Compound & Symmetry & System & Functional & Remark & Result & measured \\
\hline
BaMgZnGa₂ & I-4m2 & - & r2SCAN & - & unit cell dimension a 4.580 Å; c 11.29 Å; crystal density 5.137 g/cm3; mean nearest-neighbour (NN) spacing 2.846 Å & - \\
Cs₂RbAsF₆ & Fm-3m & - & PBEsol & - & Hill-averaged shear modulus GH 11.72 GPa; Young's modulus (Voigt–Reuss–Hill average) 31.53 GPa; C11 71.51 GPa; C12 15.21 GPa; C44 5.91 GPa & - \\
UNi₂Ge₂ & I4/mmm & under biaxial strain of +2% in the (100) plane & HSE06 & - & calculated VBM–CBM gap 0.0 eV & unstrained UNi2Ge2 (ThCr2Si2 type, I4/mmm): band gap = 0 eV (a metal, no gap) \\
Sc₈C₂N₂Se₃S & C2/m & under biaxial strain of -3% in the (001) plane & WC & - & N(E) within ~0.4 eV of EF 0.265 states/eV per atom & - \\
Cu₆Pb & R-3m & - & r2SCAN+SOC & - & cell volume per atom 14 Å³/atom & - \\
CO₂ & Pbcn & under an applied pressure of 6 GPa & rVV10 & - & electron effective mass m* 0.87 m_e & - \\
VAu6Ni & P4/mmm & - & r2SCAN & - & cell volume per atom 16 Å³/atom & - \\
Cd6S2Se3Te & Pm & - & r2SCAN & - & minimum first-shell distance around Te 2.782 Å; longest Te bond length in the first coordination shell 2.803 Å & - \\
TiPt₂Al₅ & I4/mmm & - & PBEsol & - & cell volume per atom 15 Å³/atom & - \\
Sr₂ZnPAs & Cmc2₁ & - & HSE06 & - & calculated minimum direct band gap 1.312 eV & - \\
Mo₃Al₄ & I4/mmm & - & SevenNet-l3i5 (machine-learned potential) & without LO-TO splitting & highest optical phonon frequency at Γ 331 cm⁻¹ & - \\
Pd3Cu2 & R-3m & - & r2SCAN & - & cell volume per atom 14 Å³/atom & - \\
Bi3S3O2 & I4/mmm & at 3 GPa & PET-OMAD-S+D3(BJ) (machine-learned potential) & - & cell volume per atom 19 Å³/atom & Bi3S3O2 (I4/mmm) at ambient pressure: volume = 20.31 Å³/atom (diffraction) \\
LuScH₄F₂ & I4/mmm & - & PBEsol & - & cell volume per atom 16 Å³/atom & - \\
CrZn & P4/nmm & - & MACE-MPA-0 (machine-learned potential) & - & Hill-averaged shear modulus GH 45.91 GPa; Young's modulus (Voigt–Reuss–Hill average) 114.8 GPa; C11 145.8 GPa; C12 39.02 GPa; C13 63.76 GPa; C33 82.31 GPa & - \\
Be₂Ge₂PSbAs₂ & C2 & - & PBEsol & doubtful: it relaxed to a cell whose proportions differ from the given one's by over 8% & cell volume per atom 20 Å³/atom & - \\
AgCu & P21/m & +0.75% uniaxial strain along [001] & r2SCAN & - & calculated VBM–CBM gap 0.0 eV & - \\
BaRu₂Ga₅ & Immm & - & PBEsol & - & ΘD (elastic) 244.3 K & - \\
SrCa₃Zn₂N₂As₂ & Pm & - & PET-OMat-S (machine-learned potential) & - & Hill-averaged shear modulus GH 33.91 GPa; Young's modulus (Voigt–Reuss–Hill average) 84.72 GPa; VRH Poisson's ratio 0.249; polycrystalline longitudinal sound velocity 4.972 km s⁻¹; polycrystalline shear wave velocity 2.874 km s⁻¹; ΘD (elastic) 344.9 K & - \\
β-CuGaO₂ & - & -1.6% axial strain in the [001] direction & CAM-B3LYP & - & calculated VBM–CBM gap 4.5 eV & unstrained CuGaO2 (Pna21): band gap = 1.47 eV (powder, diffuse reflectance absorption edge) \\
Na₃CaYTe₄ & P-43m & - & optB88-vdW & - & cell volume per atom 38 Å³/atom & - \\
Mo₂FeB₂ & P4/mbm & - & mBEEF & - & reflectivity R(λ = 589 nm) 57.24 %; refractive index n (λ = 589 nm) 3.523; imaginary part of the refractive index at 589 nm 3.536; refractive index n (λ = 193 nm) 1.890; imaginary part of the refractive index at 193 nm 2.619 & - \\
Rb₂TcF₆ & P-3m1 & - & r2SCAN & - & crystal density 4.378 g/cm3; mean nearest-neighbour (NN) spacing 2.158 Å; unit cell dimension a 5.950 Å; c 4.736 Å; mean distance between the rubidium site and the 12 closest atoms 2.988 Å & a = 5.949, c = 4.759 Å (single crystal, 200 K, single-crystal X-ray diffraction) \\
Zr₅Si₄ & R-3m & - & PBEsol & - & N(E) within ~0.2 eV of EF 0.345 states/eV per atom & - \\
Ga₂O₃ & Pbca & - & r2SCAN & - & cell volume per atom 10 Å³/atom & Ga2O3 (C2/m): volume = 10.44 Å³/atom (273 K, diffraction) \\
Cu₂CdSiSSe₃ & Cm & - & PBEsol & - & frequency of the lowest Γ-point optical mode (negative values denote imaginary frequencies) 46.42 cm⁻¹ & - \\
ordered Hf₀.₇₅Ti₀.₂₅Te₂ & C2/m & - & LDA & - & calculated VBM–CBM gap 0.0 eV & - \\
BaAlInPo₄ & P422 & - & r2SCAN & - & orientationally averaged effective hole mass (harmonic average) 0.241 m_e; median optical excitation energy 3.842 eV; configurational energy (I222 ordering taken as zero) 2.796 meV per atom & - \\
WMo₂Se₆ & P-6m2 & - & GFN1-xTB (tight binding) & doubtful: it relaxed to a cell whose proportions differ from the given one's by over 8% & cell volume per atom 20 Å³/atom & - \\
Sc₂Ru₄GaZn & P4/mmm & - & PBEsol+DMFT & - & largest lasting magnetic moment of any d shell in the paramagnetic regime 0.191 Bohr magnetons; highest instantaneous on-site magnetic moment of the d electrons 1.464 Bohr magnetons; quasiparticle mass renormalization 1.211 & - \\
Mn₃Pt & Pm-3m & ↑↑↓ & TM & - & N(E) within ~0.2 eV of EF 0.646 states/eV per atom; mean Fermi velocity ⟨vF⟩ 3.577 10⁵ m/s; near-EF spin polarization -18.63 %; maximum site-projected spin moment 3.034 Bohr magnetons & Mn3Pt (Pm-3m): ordered moment = 3 μB (for Mn, give or take 0.3, at 77 K, by neutron diffraction, on a powder) \\
Ru₃Co₂Rh₃ & Pmm2 & [010]–[001] shear strain: +1.5% & r2SCAN & - & net magnetic moment μ 0.6 μ_B/atom & - \\